compound  space group  functional  result  lab value
CsFeO2  P41212  r²SCAN+U  maximum on-site magnetic moment 3.67 μB; volume magnetization μ0M 0.00 T; E(lowest non-FM order) − E(FM) -355 meV per magnetic atom  CsFeO2 (Pbca): ordered moment 3.9 μB (for Fe, neutron powder diffraction)
Li7Cr2Mn4P6  P1  r2SCAN meta-GGA  E_f -0.68 eV atom⁻¹  -